First-principles data

| formula | space group | system | experiment | theory | bulk modulus [GPa] |
|---|---|---|---|---|---|
| La2Rh3Hg | R-3m | - | - | DFT (r2SCAN) | 121 |
| Cd2Pd6B | Fm-3m | - | - | DFT-PBEsol | 171 |
| CoNi7B4 | Cmm2 | - | - | DFT-PBEsol | 281 |
| C3 Nb1 Ta2 | Cmmm | - | - | PET-OMat-S (machine-learned potential) | 307 |
| Al1 B5 N4 P2 | R3 | - | - | PET-OMAD-S (machine-learned potential) | 167 |
| Ag1 Au3 In1 | C2/c | - | - | DFT (r2SCAN) | 121 |
| C4 V1 W2 Zr1 | C2/m | - | - | MACE-MPA-0 (machine-learned potential) | 305 |
| Heusler FeCo₂Ga | - | at p = 6 GPa | - | DFT-PBEsol | 243 |
| Cd2 Hg2 S1 Se3 | P3m1 | - | - | PET-MAD-S 1.6 (machine-learned potential) | 49 |
| S6 Sn2 Ti1 | P3̄1m | - | - | r²SCAN+rVV10 | 36 |
| Cd3 Hg2 S5 | Imm2 | - | - | PET-OMAD-S (machine-learned potential) | 60 |
| FeCo3Ni2 | Cmmm | - | - | DFT-PBEsol | 230 |
| Ag6 Ir1 | I4/mmm | - | - | PET-OMat-S (machine-learned potential) | 108 |
| Co3Pt | I4/mmm | - | - | MEAM (force field) | 212 |
| NiAs-type magnesium monosulfide | - | - | MgS (Fm-3m): bulk modulus 78.9 GPa (powder, high-pressure equation of state) | PET-OMAD-S (machine-learned potential) | 67 |
| As1 I1 Sr2 | R3̄m | - | - | DFT-PBEsol | 29 |
| Ni3Sn | Pm-3m | on the lattice of Ni3Fe | - | DFT (r2SCAN) | 362 |
| LaSc2ZnN | P4/mmm | - | - | MACE-MPA-0 (machine-learned potential) | 84 |
| Al1 Ga1 Ni1 Y1 | Cmc2₁ | - | - | hybrid DFT (HSE06) | 97 |
| Hg4 Pb1 S3 Se2 | C2/m | - | - | PET-OMAD-S (machine-learned potential) | 68 |
| Hg1 Se3 Te3 Zn5 | P3m1 | - | - | Stillinger-Weber (force field) | 65 |
| Pd1 Si2 | Pnnm | - | - | DFT-PBEsol | 146 |
| Ni3 Pt1 | I4/mmm | - | - | EAM (force field) | 209 |
| RbZnInCl6 | P312 | - | - | DFT (r2SCAN) | 20 |